Computed values

Calculations on UPS in I4/mmm with MACE-MPA-0 (machine-learned potential) yield an elastic constant C44 of 70.35 GPa, a Hill-averaged Poisson ratio of 0.253, a polycrystalline longitudinal sound velocity of 4.852 km s⁻¹, a polycrystalline shear wave velocity of 2.790 km s⁻¹ and an elastic Debye temperature θ_D of 349.2 K. In experiments on UPS (P4/nmm), the Debye temperature is 267 K (single crystal, calorimetric, low-temperature heat capacity).

With PET-OMat-S (machine-learned potential), we obtain for Fe3CoPdNi in No. 156 an elastic constant C44 of 45.50 GPa, a Hill-averaged Poisson ratio of 0.367, a polycrystalline longitudinal sound velocity of 5.118 km s⁻¹, a polycrystalline shear wave velocity of 2.346 km s⁻¹ and an elastic Debye temperature θ_D of 342.0 K.